Calculated properties

MgCdTeS (space group I4/mmm) | r2SCAN meta-GGA | magnetic moment 0.00 Bohr magnetons per atom
Ra₂Hf₆N₉ (space group P3̄1m) | r2SCAN meta-GGA | magnetic moment 0.00 Bohr magnetons per atom
Ni₃Al₂Ge (space group P4/mmm) | r2SCAN meta-GGA | magnetic moment 0.00 Bohr magnetons per atom
HfZr₂PS₄ (space group R3̄m) | r2SCAN meta-GGA | magnetic moment 0.00 Bohr magnetons per atom
Zr16O7N17 (space group P1) | r2SCAN meta-GGA | magnetic moment 0.00 Bohr magnetons per atom
monoclinic ZnCl₂ | r²SCAN+rVV10 | magnetic moment 0.00 Bohr magnetons per atom
LiNd3SiS7 (space group P63) | r2SCAN meta-GGA (remark: 4f moments left out) | magnetic moment 0.00 Bohr magnetons per atom
V₁₄N₁₅ (space group R3̄m) | r2SCAN meta-GGA (remark: the magnetic order is undecided) | magnetic moment 0.00 Bohr magnetons per atom
ordered Zr₀.₅Ti₀.₅SnO₃ (space group R3) | r2SCAN meta-GGA | magnetic moment 0.00 Bohr magnetons per atom
Ca₈Gd₁₅AuO₃₂ (space group C2/m) | r2SCAN meta-GGA (remark: the magnetic order is undecided) | magnetic moment 0.12 Bohr magnetons per atom
CsNa3In4Te8 (space group Cc) | r²SCAN+rVV10 | magnetic moment 0.00 Bohr magnetons per atom
In3SbSe6 (space group C2/m) | r²SCAN+rVV10 | magnetic moment 0.00 Bohr magnetons per atom
PrRhTe (space group F4̄3m) | r²SCANh (remark: 4f moments left out) | magnetic moment 0.00 Bohr magnetons per atom
RbTaV₂O₈ (space group P2/c) | r²SCAN+rVV10 | magnetic moment 0.00 Bohr magnetons per atom
PbAl2O4 (space group Cm) | r2SCAN meta-GGA | magnetic moment 0.00 Bohr magnetons per atom
NaSr₃Be₃(BO₃)₃F₄ (space group R3m) | r2SCAN meta-GGA | magnetic moment 0.00 Bohr magnetons per atom
Rb2MgSiTe2Se2 (space group P-421m) | r²SCAN+rVV10 | magnetic moment 0.00 Bohr magnetons per atom
La₄GaTe₃ (space group Cmmm) | r²SCAN+rVV10 | magnetic moment 0.00 Bohr magnetons per atom
TiSnTe (space group P4/nmm) | r2SCAN meta-GGA | magnetic moment 0.00 Bohr magnetons per atom
EuCuSb (space group P63/mmc) | r²SCAN+rVV10 | magnetic moment 2.34 Bohr magnetons per atom [measured: saturation moment per atom = 2.067 μB (hexagonal ABC-type layered, single crystal, 2 K, magnetisation)]
KMn5Ge3 (space group P4/mmm) | r2SCAN meta-GGA | magnetic moment 1.28 Bohr magnetons per atom
MgAl₆SiAs₈ (space group P4̄2₁m) | r2SCAN meta-GGA | magnetic moment 0.00 Bohr magnetons per atom
Chevrel-phase Mo₃Te₄ | r²SCAN+rVV10 | magnetic moment 0.00 Bohr magnetons per atom
Ga3AlO4F4 (space group C2) | optB86b-vdW | magnetic moment 0.00 Bohr magnetons per atom
Cu2Cd2O5 (space group P42/m) | r2SCAN meta-GGA (remark: the magnetic order is undecided) | magnetic moment 0.06 Bohr magnetons per atom
MgSnI4 (space group P-3m1) | r2SCAN meta-GGA | magnetic moment 0.00 Bohr magnetons per atom
Ru₃Rh (space group C2/m) | r2SCAN meta-GGA | magnetic moment 0.00 Bohr magnetons per atom
YHf₂Au₇ (space group P4/mmm) | r2SCAN meta-GGA | magnetic moment 0.00 Bohr magnetons per atom
Na₃ScCl₆ (space group P1) | r²SCAN+rVV10 | magnetic moment 0.00 Bohr magnetons per atom
SbP2 (space group P2/m) | r²SCAN+rVV10 | magnetic moment 0.00 Bohr magnetons per atom
TlGe2PH4Cl6 (space group P21) | r²SCAN+rVV10 | magnetic moment 0.00 Bohr magnetons per atom
Ca₈Au₃Si₁₂ (space group Cmmm) | r2SCAN meta-GGA | magnetic moment 0.00 Bohr magnetons per atom